Simulation summary

orthorhombic tridymite (SiO$_{2}$) [C222$_{1}$], (110) slab, slab thickness = 13.1 Å by DFT (PBEsol) → electron affinity (EA) 4.7 eV [experiment: SiO2 (phase not stated): electron affinity = 0.9 eV]
In$_{2}$GaN$_{3}$ [P3m1], (11$\bar{2}$0) slab, slab thickness = 3.4 Å by DFT (PBEsol) → electron affinity (EA) 4.2 eV
In$_{2}$AlAs$_{3}$ [Cc], (010) slab, slab thickness = 6.4 Å by DFT (PBEsol) → electron affinity (EA) 4.6 eV
PdPtCl$_{4}$ [Pc], two-dimensional structure, 1-layer-thick film by PBE+D3(BJ) (remark: doubtful) → electron affinity (EA) 5.1 eV
baddeleyite-type HfO$_{2}$, (001) slab, slab thickness = 13.2 Å by DFT (PBE) → electron affinity (EA) 3.2 eV [experiment: HfO2 (phase not stated): electron affinity = 2.7 eV]
GaSb, (110) slab, slab thickness = 4.3 Å by DFT (PBEsol) → electron affinity (EA) 3.9 eV [experiment: electron affinity = 4.06 eV (single crystal, (110) face, photoelectric threshold minus gap)]
rock-salt AgCl [Fm-3m], (001) surface, 8.2 Å film by DFT (r2SCAN) → electron affinity (EA) 3.9 eV [experiment: AgCl (Fm-3m): electron affinity = 3 eV]
SnZnSSe [R3m], sheet, 1 layer by rev-vdW-DF2 (remark: doubtful) → electron affinity (EA) 4.1 eV
SrI$_{2}$ [Pnma], (100) slab, slab thickness = 12.6 Å by DFT (PBE) → electron affinity (EA) 2.4 eV
MnS2 [P-1], sheet, 1 layer by LDA+U → electron affinity (EA) 5.4 eV
AlGaCl$_{6}$, lead atom occupying a gallium lattice site in a sheet, 1 in every 4 substituted by DFT (PBE) → electron affinity (EA) 6.6 eV
1T-HfS2 [P-3m1], sheet, 3 layers by LAK → electron affinity (EA) 5.1 eV
Bi$_{3}$SbTe$_{6}$ [Pm], two-dimensional structure, 2 layers thick by HSE06@PBE → electron affinity (EA) 4.2 eV
CdMgTe$_{2}$ [P3m1], (11$\bar{2}$0) slab, slab thickness = 7.0 Å by DFT (r2SCAN) → electron affinity (EA) 3.3 eV
Ge2Sc2S5 [P-3m1], sheet, 1 layer by AM05 → electron affinity (EA) 5.0 eV
MoSeTe [R3m], sheet, 1 layer by PBE+rVV10L (remark: doubtful) → electron affinity (EA) 4.1 eV
BiSbSe2Te [R3m], sheet, 1 layer by DFT (LDA) → electron affinity (EA) 5.0 eV
In6As5Sb [Cm], (010) surface, 19.6 Å film by RPBE+D3 → electron affinity (EA) 4.2 eV
TiO$_{2}$(B) [C2/m], (100) slab, slab thickness = 11.5 Å by hybrid DFT (HSE06) → electron affinity (EA) 4.1 eV [experiment: TiO2 (phase not stated): electron affinity = 3.9 eV]
Sb$_{4}$Se$_{3}$Te$_{3}$, two-dimensional structure by DFT (PBE) (remark: doubtful) → electron affinity (EA) 4.4 eV
InP, (110) slab, slab thickness = 12.5 Å by DFT (LDA) → electron affinity (EA) 4.3 eV [experiment: electron affinity = 4.4 eV ((110) face, derived from the photoelectric threshold)]
SiGe [R-3m], (11-20) surface, 7.9 Å film, hydrogen-capped by DFT (LDA) → electron affinity (EA) 3.6 eV
Be$_{3}$CdS$_{3}$Se [R3m], (11$\bar{2}$0) slab, slab thickness = 5.4 Å by DFT (PBEsol) → electron affinity (EA) 4.1 eV
orthorhombic CaH$_{2}$, (010) slab, slab thickness = 3.5 Å by DFT (PBEsol) → electron affinity (EA) 1.9 eV
Cd$_{2}$SSe [P4/mmm], (110) slab, slab thickness = 5.5 Å by r2SCAN+rVV10 → electron affinity (EA) 4.4 eV
orthorhombic LaLuO$_{3}$, (100) slab, slab thickness = 8.8 Å by DFT (LDA) → electron affinity (EA) 2.5 eV
zinc-blende ZnS [F-43m], (110) surface, 7.6 Å film by PBE+D3(BJ) → electron affinity (EA) 3.6 eV [experiment: electron affinity = 3.8 eV ((110) face, photoemission ionisation energy minus band gap)]
AlSb, (110) slab, slab thickness = 11.0 Å by rSCAN → electron affinity (EA) 4.3 eV [experiment: electron affinity = 3.6 eV ((110) face, photoelectric threshold minus the band gap)]
Pb$_{3}$SSe$_{2}$ [Immm], (001) slab, slab thickness = 19.2 Å by revTPSS → electron affinity (EA) 4.2 eV
CaMgSi [Pnma], (001) slab, slab thickness = 12.4 Å by DFT (LDA) → electron affinity (EA) 2.7 eV
SnGeO4 [Cmmm], (010) surface, 16.4 Å film by DFT (PBEsol) → electron affinity (EA) 6.5 eV
InGaSe$_{2}$ [P6$_{3}$mc], two-dimensional structure, 1-layer-thick film by HSEsol (remark: doubtful) → electron affinity (EA) 4.0 eV